RuNbO4 (Cmmm); DFT (r2SCAN); DOS near E_F (about ±0.2 eV) 0.597 states/eV per atom
OsO3 (Pm-3m); DFT (r2SCAN); DOS near E_F (about ±0.2 eV) 0.382 states/eV per atom; avg. Fermi velocity v_F 7.043 10⁵ m/s; Hill shear modulus 124.1 GPa; modulus of elasticity (Hill average) 319.2 GPa; c11 605.6 GPa; c12 69.98 GPa
lead iron tantalate (Pb2FeTaO6) (P4/mmm, tetragonal); DFT (PBEsol) (remark: not the ground state); DOS near E_F (about ±0.2 eV) 0.308 states/eV per atom; spin polarization ratio near the Fermi energy -46.14 %; maximum spin magnetic moment on a single atom 3.256 Bohr magnetons; vs experiment: Pb2FeTaO6 (alloy, R3m): ordered moment = 3.08 μB (for Fe, 10 K, neutron powder diffraction)
NiHfGe2Si2 (C2, monoclinic), fixed TiNiGe2Si2 cell; DFT (PBEsol); DOS near E_F (about ±0.2 eV) 0.512 states/eV per atom
TlZr (P4/nmm, tetragonal); LDA (VWN); DOS near E_F (about ±0.2 eV) 1.211 states/eV per atom; avg. Fermi velocity v_F 3.030 10⁵ m/s
Nb3MoN4 (P-6m2); DFT (r2SCAN); DOS near E_F (about ±0.2 eV) 0.256 states/eV per atom
Si2CGe (Cm, monoclinic); optB86b-vdW; DOS near E_F (about ±0.2 eV) 0.389 states/eV per atom
RuW (P4/mmm, tetragonal); DFT (PBEsol); DOS near E_F (about ±0.2 eV) 0.980 states/eV per atom; avg. Fermi velocity v_F 6.036 10⁵ m/s; Hill shear modulus 145.7 GPa; modulus of elasticity (Hill average) 381.0 GPa; c11 592.6 GPa; c12 140.2 GPa
SnVS4 (P2/m, monoclinic), uniaxial strain ∥ [001]: +1.6%, transverse dimensions constant; DFT (r2SCAN); DOS near E_F (about ±0.2 eV) 0.472 states/eV per atom; spin polarization ratio near the Fermi energy 71.27 %; maximum spin magnetic moment on a single atom 1.199 Bohr magnetons
IrLaNaO4 (I4mm, tetragonal); DFT (PBE); DOS near E_F (about ±0.2 eV) 0.520 states/eV per atom
fcc calcium (Fm-3m, cubic), uniaxial strain ε = -3% along [001]; DFT (PBEsol); DOS near E_F (about ±0.2 eV) 1.306 states/eV per atom
InGa2SbBi2 (P3m1, trigonal), biaxial ε_∥ = +1.5%, (0001) plane; r2SCAN+D3(BJ); DOS near E_F (about ±0.2 eV) 0.056 states/eV per atom; E_strained − E_unstrained 4.039 meV per atom; mean in-plane stress σ_∥ (positive = tensile) 1.320 GPa